mBJ run on CdZn₂Se₃ (I4̄m2), neutral Cd vacancy defect, 30-atom host supercell finished: calculated largest Eg near the Fermi energy = 2.401 eV, calculated ε(lowest unoccupied) − ε(highest occupied) = 0.000 eV
HSE06+D3(BJ) run on Sr₂TeBr₂ (R3̄m), neutral Br-on-Te antisite defect, 35-atom host supercell finished: calculated largest Eg near the Fermi energy = 3.648 eV, calculated ε(lowest unoccupied) − ε(highest occupied) = 0.000 eV
sX-LDA run on SnPt₂S₂Se₄ (C2/m), neutral Pt-on-S antisite defect, 27-atom host supercell finished: calculated largest Eg near the Fermi energy = 0.859 eV, calculated ε(lowest unoccupied) − ε(highest occupied) = 0.859 eV
TASK run on InSiTe₃ (P3̄1m), Ru atom occupying an In lattice site, site fraction 1/6 finished: calculated largest Eg near the Fermi energy = 0.779 eV, calculated ε(lowest unoccupied) − ε(highest occupied) = 0.000 eV
r2SCAN+rVV10 run on Ca₃Mn₆SI₁₇ (Cm) finished: calculated largest Eg near the Fermi energy = 1.904 eV, calculated ε(lowest unoccupied) − ε(highest occupied) = 0.000 eV
DD-r2SCANH run on MgZnO₂ (P2/m) finished: calculated largest Eg near the Fermi energy = 5.359 eV, calculated ε(lowest unoccupied) − ε(highest occupied) = 5.359 eV; vs expt.: Mg0.5Zn0.5O (alloy): band gap = 4.5 eV (film)
ωB97X run on Sn₂TiO₄ (P4₂/mbc), C atom occupying an O lattice site (next to 1 Sn and 2 Ti), site fraction 1/16 (remark: doubtful) finished: calculated largest Eg near the Fermi energy = 4.758 eV; vs expt.: undoped Sn2TiO4 (P42/mbc): band gap = 1.5 eV (powder, surface photovoltage spectroscopy)
DSH run on Rb4K2Fe2O5 (Cm), Al substituting for Fe (site 1 of 2), 1 in 4 (remark: doubtful) finished: calculated largest Eg near the Fermi energy = 1.566 eV
HSE03 run on Na2WO4 (I41/amd) finished: calculated largest Eg near the Fermi energy = 6.312 eV, calculated ε(lowest unoccupied) − ε(highest occupied) = 6.312 eV
hybrid DFT (HSE06) run on Na₃AlAs₂ (Ibam) finished: calculated largest Eg near the Fermi energy = 1.633 eV, calculated ε(lowest unoccupied) − ε(highest occupied) = 1.633 eV
hybrid DFT (HSE06) run on Ba3Ti2MnO9 (P-3m1), neutral Ti-on-Ba antisite (site 1 of 2), 45-atom cell (remark: doubtful: the cell's symmetry or starting geometry may have kept it from a lower structure) finished: calculated largest Eg near the Fermi energy = 1.918 eV, calculated ε(lowest unoccupied) − ε(highest occupied) = 0.745 eV
hybrid DFT (HSE06) run on scrutinyite-type SnO₂, Mn atom occupying a Sn lattice site, x_Mn = 12.5% finished: calculated largest Eg near the Fermi energy = 3.442 eV, calculated ε(lowest unoccupied) − ε(highest occupied) = 3.442 eV, net spin magnetization integrated over the cell = 3 Bohr magnetons, largest atomic spin magnetic moment = 2.810 Bohr magnetons; vs expt.: SnO2 (Pbcn): band gap = 3.74 eV (film, optical transmission)
hybrid DFT (HSE06) run on Nb2Mo3S7Se3, sheet finished: calculated largest Eg near the Fermi energy = 1.296 eV, calculated ε(lowest unoccupied) − ε(highest occupied) = 0.510 eV
HSE06+D3(BJ) run on In2Ga2S3Se (R3m), neutral Se vacancy, 32-atom cell finished: calculated largest Eg near the Fermi energy = 1.010 eV, calculated ε(lowest unoccupied) − ε(highest occupied) = 1.010 eV
hybrid DFT (HSE06) run on ZnGa₄GeN₆ (Cm), neutral Ge-on-N antisite defect (site 3 of 4), 36-atom host supercell finished: calculated largest Eg near the Fermi energy = 0.514 eV, calculated ε(lowest unoccupied) − ε(highest occupied) = 0.514 eV, net spin magnetization integrated over the cell = 1 Bohr magnetons, largest atomic spin magnetic moment = 0.232 Bohr magnetons
DFT (r2SCAN) run on InGa₆P₂As₅ (Cm), neutral Ga vacancy defect (site 6 of 6), 42-atom host supercell finished: calculated largest Eg near the Fermi energy = 1.031 eV, calculated ε(lowest unoccupied) − ε(highest occupied) = 0.000 eV
DD-r2SCANH run on Rb2NaInI4 (P2/m), Zn substituting for In, 1 in 4 (remark: doubtful) finished: calculated largest Eg near the Fermi energy = 2.417 eV
HSE06+D3(BJ) run on portlandite CaH₂O₂, neutral O self-interstitial, 45-atom host supercell finished: calculated largest Eg near the Fermi energy = 5.715 eV, calculated ε(lowest unoccupied) − ε(highest occupied) = 5.715 eV
hybrid DFT (HSE06) run on K₂NaFeO₃ (Cmme), As atom occupying an O lattice site (next to 1 Fe), site fraction 1/12 finished: calculated largest Eg near the Fermi energy = 1.229 eV, calculated ε(lowest unoccupied) − ε(highest occupied) = 1.229 eV, net spin magnetization integrated over the cell = 1 Bohr magnetons, largest atomic spin magnetic moment = 3.867 Bohr magnetons
DFT (LDA) run on Cd₇BiSe₈ (P4̄m2), well-separated dopants finished: calculated largest Eg near the Fermi energy = 0.666 eV, calculated ε(lowest unoccupied) − ε(highest occupied) = 0.000 eV
DFT (r2SCAN) run on MgZn₆Se₇ (R3m), neutral Se vacancy defect (site 2 of 7), 42-atom host supercell finished: calculated largest Eg near the Fermi energy = 1.840 eV, calculated ε(lowest unoccupied) − ε(highest occupied) = 1.840 eV
DD-RSH-CAM run on FrY₂F₇ (Cmmm), neutral F vacancy defect (site 2 of 3), 30-atom host supercell finished: calculated largest Eg near the Fermi energy = 6.979 eV, calculated ε(lowest unoccupied) − ε(highest occupied) = 3.673 eV, net spin magnetization integrated over the cell = 1 Bohr magnetons, largest atomic spin magnetic moment = 0.045 Bohr magnetons
SOGGA run on NbI₅ (P2₁/c), S atom occupying an I lattice site (site 2 of 5), site fraction 1/20 finished: calculated largest Eg near the Fermi energy = 0.466 eV, calculated ε(lowest unoccupied) − ε(highest occupied) = 0.000 eV; vs expt.: undoped NbI5 (phase not stated): band gap = 1.0 eV
hybrid DFT (HSE06) run on LiCa₂NTe (P4/mmm) finished: calculated largest Eg near the Fermi energy = 1.332 eV, calculated ε(lowest unoccupied) − ε(highest occupied) = 1.332 eV